First-principles data

At the PBEsol+DMFT level, TiWCu (space group P4/nmm) shows a computed bandgap of 0.0 eV. At the HISS level, Zr3Sc3Ru2Pd4 (space group I4/mmm) shows a computed bandgap of 0.0 eV. According to HSE06, K2TiTeO6 (space group Fm-3m) has a computed bandgap of 3.0 eV. According to LDA, In3Al2As5 (space group R3m) (+4.5% uniaxial strain parallel to [0001]) has a computed bandgap of 0.0 eV. At the HSE06 level, CsPbInCl6 (space group P312) shows a computed bandgap of 4.6 eV. According to N12, MgZr3N (space group Pm-3m) has a computed bandgap of 0.0 eV. At the PBEsol level, Ba4Hf3ZrO12 (space group P4/mmm) (remark: doubtful: two programs disagree under PBEsol) shows a computed bandgap of 3.3 eV. According to revTPSS, W2RuNi (space group P4/mmm) has a computed bandgap of 0.0 eV. According to HSE12, CdHg5Te6 (space group P3m1) (+1.6% [0001] uniaxial strain, lateral dimensions fixed) has a computed bandgap of 0.3 eV. According to PBEsol+D3, Be2SnGeP4 (space group I-4) (-1.5% equibiaxial strain in (001)) has a computed bandgap of 0.8 eV. According to HSEsol, α-NiS has a computed bandgap of 0.0 eV. In the lab, it shows a band gap of 0.15 eV (hexagonal NiAs-type, low-temperature phase, single crystal, optical reflectivity). At the SG4 level, CdMgSSe (space group Pmm2) shows a computed bandgap of 1.6 eV.